Computed values

We ran DFT (PBEsol) on Sr<sub>2</sub>Mg<sub>4</sub>CuAu (space group No. 38) (1 + 1 superlattice) and found that its volume per atom is 25 A^3/atom.
When Zr<sub>2</sub>NbVC<sub>2</sub>N<sub>2</sub> (space group No. 10) (2 + 2 superlattice) is calculated with HSE03+SOC, the volume per atom is 11 A^3/atom.
We ran PET-OMat-S+D3(BJ) (machine-learned potential) on SrZrN2 (space group R-3m) and found that its volume per atom is 14 A^3/atom.
We ran SevenNet-0 (machine-learned potential) on SrCu<sub>3</sub>Si (space group No. 129) and found that its volume per atom is 18 A^3/atom.
When Sn<sub>2</sub>SeS (space group No. 6) (1 + 1 superlattice) is calculated with r2SCAN+rVV10, the volume per atom is 26 A^3/atom.
We ran PET-OMat-S (machine-learned potential) on RbLaS2 (space group No. 166) and found that its volume per atom is 31 A^3/atom. As measured, it has a volume of 30.54 Å³/atom (293 K, diffraction).
We ran SOGGA11 on Zr<sub>4</sub>Co<sub>3</sub>Ga (space group No. 123) and found that its volume per atom is 17 A^3/atom.
When AuAlZn (space group No. 129) (1 + 1 superlattice) is calculated with optPBE-vdW, the volume per atom is 19 A^3/atom.
We ran DFT (PBEsol) on AuCu<sub>2</sub> (space group No. 63) and found that its volume per atom is 14 A^3/atom.
When InBr (space group Fm-3m) is calculated with AFQMC, the volume per atom is 37 A^3/atom. Experimentally, InBr (Cmcm) has a volume of 32.67 Å³/atom (diffraction).
We ran TPSS on rocksalt CdTe (space group No. 225) and found that its volume per atom is 28 A^3/atom. As measured, CdTe (F-43m) has a volume of 34.01 Å³/atom (diffraction).
When CoNiCuAl<sub>3</sub> (space group No. 51) (2 + 2 superlattice) is calculated with SevenNet-0 (machine-learned potential), the volume per atom is 12 A^3/atom.